First-principles data

r2SCAN+D3(BJ) gives orthorhombic C2N2S2Se [Pnma] ((001)-plane biaxial strain: +3.6%) an electron band mass of 0.82 m_0.

optB88-vdW predicts that γ-tellurium(IV) oxide has an electron band mass of 0.74 m_0.

HISS predicts that tetragonal Rb2I3BrF2 [I4mm] has an electron band mass of 0.42 m_0.

DFT-r2SCAN predicts that monoclinic Sr2Al3GaSe8 [Pm] has an electron band mass of 0.58 m_0.

HSEsol gives MgCd2ZnS4 [P-42m] an electron band mass of 0.20 m_0.

GLLB-SC gives rhombohedral silver(I) cyanide [R3m] ((11-20)-plane biaxial strain: -0.5%) an electron band mass of 0.76 m_0.

AM05 gives orthorhombic Cs3ReO4 [Imm2] (remark: doubtful) an electron band mass of 1.75 m_0.

optB88-vdW gives monoclinic tetrathiafulvalene (C6H4S4) (under 1.5 GPa pressure) (remark: doubtful) an electron band mass of 1.28 m_0.

AM05 predicts that tetragonal BaBiSe2F [P4/nmm] has an electron band mass of 0.15 m_0.

r2SCAN+D3(BJ) predicts that C28H22O2S4 [P21/c] (at 1.5 GPa) (remark: doubtful: two programs disagree under rVV10) has an electron band mass of 1.97 m_0.

DFT-r2SCAN gives monoclinic Ga2Si2O7 [C2/m] (-3.6% [001] uniaxial strain, lateral dimensions fixed) an electron band mass of 0.41 m_0.

DFT-PBEsol gives GaB4AsSb4 [R3m] an electron band mass of 0.31 m_0.

DFT-r2SCAN predicts that tetragonal Li3Hg2In3Se8 [P-4] has an electron band mass of 0.16 m_0.

SCAN predicts that trigonal GeGaPSe [P3m1] has an electron band mass of 0.26 m_0.

rev-vdW-DF2 gives trigonal InGa7Se7S [P3m1] (under 4.5 GPa pressure) (remark: doubtful) an electron band mass of 0.32 m_0.

MGGAC predicts that C22H15Br2O6P [P1] (remark: doubtful) has an electron band mass of 4.35 m_0.

DFT-r2SCAN gives rhombohedral InSc3N4 [R3m] ((0001)-plane biaxial strain: +1.2%) an electron band mass of 0.31 m_0.

DFT-PBEsol gives 2H-zinc(II) sulfide an electron band mass of 0.17 m_0. Experimentally, ZnS (P63mc) has an electron mass of 0.28 m_e (experimental value quoted from Madelung's 1992 compilation).

DFT-PBEsol predicts that tetragonal Ba2BiO3F [P4/nmm] has an electron band mass of 0.68 m_0.

EV93 gives orthorhombic CH4N2Se [Pmc2_1] (+5.4% [100]/[001] shear strain) an electron band mass of 2.62 m_0.

DFT-PBEsol predicts that monoclinic sodium cyanamide [C2/m] (+2% equibiaxial strain in (001), other strain components zero) has an electron band mass of 0.70 m_0.

HSE06+D3(BJ) gives C6H8N2O3 [C2/c] (at 1.5 GPa) an electron band mass of 3.00 m_0.

DFT-r2SCAN predicts that cubic Sc2Hg3Sb4 [P-43m] has an electron band mass of 0.41 m_0.

DFT-r2SCAN gives hexagonal manganese(II) carbodiimide [P6_3/mmc] (remark: not the ground state) an electron band mass of 0.85 m_0.